MoTiC(112̄0) surface in R3m, film 4.5 angstroms in thickness / HISS / work function: 3.47 eV
CuSiO₃ in Pmma, point defect Sc_Cu, with 8.33% scandium / DD-RSH-CAM (remark: not the ground state) / calculated widest gap near the Fermi level: 5.574 eV / calculated gap between filled and empty levels: 0.795 eV / net spin moment of the cell: 10 μB / largest spin moment on one atom: 0.887 μB [expt.: undoped CuSiO3 (dehydrated dioptase, R-3): band gap = 3.52 eV (powder, 300 K, UV-VIS reflectance)]
MgLaAu2Zn2 in P-3m1, (11-20) surface, 4.5 Å film / DFT (r2SCAN) / mean distance to the nearest neighbour: 2.749 Å / distance between the film's outermost nuclei: 2.627 Å / shortest distance between two atoms: 2.647 Å
Al₄BaSeS₆ in P1, mid pair / hybrid DFT (HSE06) / calculated widest gap near the Fermi level: 4.010 eV / calculated gap between filled and empty levels: 4.010 eV
HgAl2S4 in I-4, Ge substituting for Al (site 2 of 2), 1 in 16 / optPBE-vdW (remark: doubtful: it includes the strain energy of another functional's geometry) / substitution energy: 3.15 eV
Zn₆TiZr₅ in Cmmm, neutral point defect Ti_Zn (next to 1 Ti, 6 Zn and 7 Zr), supercell of 36 atoms / BEEF-vdW / density of states within about 0.4 eV of the Fermi level: 0.785 states/eV per atom
monoclinic double perovskite HfLa₂MgO₆, point defect N_O (site 3 of 3), with 8.33% nitrogen / HSEsol / calculated widest gap near the Fermi level: 2.926 eV / calculated gap between filled and empty levels: 1.970 eV / net spin moment of the cell: 1 μB / largest spin moment on one atom: 0.542 μB
AlCuIrNb(110) surface in F4̄3m, film 6.5 angstroms in thickness / DFT (r2SCAN) / mean distance to the nearest neighbour: 2.573 Å / distance between the film's outermost nuclei: 4.650 Å / shortest distance between two atoms: 2.510 Å
Ca2ZrSnN4 in P2/m, neutral Ca vacancy (site 1 of 2), 32-atom cell, from the pure elements / SevenNet-l3i5 (machine-learned potential) / defect formation energy: 4.07 eV
As5P3 in P1 / HSE06+D3(BJ) (remark: doubtful: it includes the strain energy of another functional's geometry) / energy of mixing from P and As in the Cmce structure: 41.23 meV/atom
GaAu₂Y₃ in P4/mmm / DFT (PBEsol) / density of states within about 0.4 eV of the Fermi level: 0.659 states/eV per atom / shear modulus (Hill average): 35.74 GPa / Young's modulus (Hill average): 94.26 GPa / elastic constant C11: 124.3 GPa / elastic constant C12: 65.59 GPa / elastic constant C13: 69.32 GPa
Ga₃NAsSb(100) surface in Imm2, film 7.5 angstroms in thickness / DFT (PBEsol) / density of states within about 0.2 eV of the Fermi level: 0.139 states/eV per atom
TaBa₂RbO₅(100) surface in Immm, film 6.1 angstroms in thickness / hybrid DFT (HSE06) / electron affinity: 1.14 eV
ScNi6Ge4 in P-6m2 / DFT (r2SCAN) / density of states within about 0.4 eV of the Fermi level: 0.488 states/eV per atom
Cu2GeTe3 in Cm, Pd substituting for Cu, 1 in 10 / hybrid DFT (HSE06) / density of states within about 0.4 eV of the Fermi level: 0.187 states/eV per atom
CoAuS₂ in P6₃/mmc / DFT (r2SCAN) / lattice constant a: 3.356 Å / lattice constant c: 13.82 Å
TiMgO₃(100) surface in P1̄, film 10.0 angstroms in thickness / HISS / calculated band gap: 6.01 eV [expt.: bulk TiMgO3 (R-3): band gap = 3.7 eV (298 K)]
Sb₂SeTe₂ in P2₁/m / B1WC / calculated widest gap near the Fermi level: 0.804 eV / calculated gap between filled and empty levels: 0.804 eV [expt.: Sb2SeTe2 (R-3m): band gap = 0.34 eV (296 K, optical transmission)]
Zr3RhN in Cmcm, (110) surface, 6.2 Å film / r2SCAN+SOC / density of states within about 0.2 eV of the Fermi level: 0.460 states/eV per atom
V₂HfB₆(101̄0) surface in P6/mmm, film 18.2 angstroms in thickness / DFT (PBEsol) / density of states within about 0.2 eV of the Fermi level: 0.387 states/eV per atom
AlGa₃Zr₃, (100) thin film, around 10 Å in thickness, indices relative to the ordered structure's axes, outermost Al exchanged for Cd / DFT (PBEsol) / mean distance to the nearest neighbour: 2.648 Å / height between the outermost atoms: 9.982 Å / distance from a replaced site to the nearest atom of the rest of the film: 2.759 Å
SnCuS₃ in P2₁/m / PBEsol+DMFT / largest lasting moment of a d shell in the paramagnet: 0.052 μB / largest instantaneous moment of a d shell: 0.504 μB / mass enhancement of the quasiparticles: 1.031
AlRh₅Ti₄(101) surface in P4/mmm, film 11.5 angstroms in thickness / hybrid DFT (HSE06) / density of states within about 0.2 eV of the Fermi level: 0.292 states/eV per atom
TiSrF₆(001) surface in Fm3̄m, film 12.8 angstroms in thickness / optB88-vdW / electron affinity: 4.49 eV